Calculated properties

## RuTeSe in Fdd2
r2SCAN meta-GGA results
4d orbital population per Ru atom (occupied states): 7.3
VBM-referenced center of mass of the occupied Ru 4d partial DOS: -2.22 eV
5s orbital population per Te atom (occupied states): 1.7
VBM-referenced center of mass of the occupied Te 5s partial DOS: -12.02 eV
5p orbital population per Te atom (occupied states): 3.9
VBM-referenced center of mass of the occupied Te 5p partial DOS: -3.92 eV

## Ac2LiSbS6 in No. 14
r2SCAN meta-GGA results
mean Bader effective charge QB of Li: 0.90 e
mean Bader effective charge QB of Ac: 2.13 e
mean Bader effective charge QB of Sb: 1.76 e
mean Bader effective charge QB of S: -1.15 e

## C12H22Er2O23 in No. 1
r2SCAN+rVV10 results
remark: 4f levels left out
E above hull: 96 meV atom⁻¹
D_calc: 2.72 g/cm³

## WCrRh6 in P-6m2
r2SCAN meta-GGA results
logarithmic volume derivative of the magnetic moment: 1.63
bulk modulus (K): 271 GPa

## CuCeBaSe3 in No. 63
r2SCAN+rVV10 results
magnetization M: 0.00 μ_B/atom

## InTe in No. 160
HSE06 hybrid DFT results
calculated band gap Eg: 1.02 eV
experimental value: InTe (I4/mcm): band gap = 0.22 eV (polycrystal, optical absorption)

## AlCaTeO6 in No. 163
r2SCAN meta-GGA results
magnitude of the Al quadrupole coupling constant: 2.44 MHz
position of the highest-frequency peak in the aluminum NQR spectrum: 0.733 MHz
electric field gradient Vzz at Te: 3.39 ×10²¹ V/m²
asymmetry parameter of the electric field gradient at Te: 0.00
electric field gradient Vzz at O: 8.35 ×10²¹ V/m²
asymmetry parameter of the electric field gradient at O: 0.44

## AgPt5Ca6 in No. 65
r2SCAN meta-GGA results
plasma energy: 3.93 eV
square root of the mean-square Fermi velocity: 8.62 ×10⁵ m/s
ρ0λ product: 28.8 ×10⁻¹⁶ Ω m²
ħω_p,min: 3.91 eV
highest plasma frequency ωp in any direction: 3.97 eV
figure of merit ρλ along the optimal transport axis: 28.1 ×10⁻¹⁶ Ω m²

## Pd4PtZn5 in P4/mmm
r2SCAN meta-GGA results
resistivity–mean free path product along the worst axis: 13.7 ×10⁻¹⁶ Ω m²

## BiLiK2Cl6 in No. 14
r2SCAN+rVV10 results
minimum Li–Cl interatomic distance: 2.54 Å
minimum Bi–Cl interatomic distance: 2.70 Å
minimum K–Cl interatomic distance: 3.11 Å

## RhCoCuS4 in No. 91
r2SCAN meta-GGA results
mean atomic volume: 15.9 A^3/atom

## Hf2B3 in No. 63
r2SCAN meta-GGA results
B0: 231 GPa

## Mn4Al13Si4 in F-43m
r2SCAN meta-GGA results
mean atomic volume: 14.8 A^3/atom

## Ca3Au2Sn2 in C2/m
HSE06 hybrid DFT results
calculated band gap Eg: 0.00 eV

## ZnB2C8N8 in P-3m1
r2SCAN+rVV10 results
2p orbital population per N atom (occupied states): 3.6
VBM-referenced center of mass of the occupied N 2p partial DOS: -1.61 eV

## EuPdZn in Pnma
r2SCAN+U results
mean Eu spin moment together with the spin it induces in its surroundings: 7.16 Bohr magnetons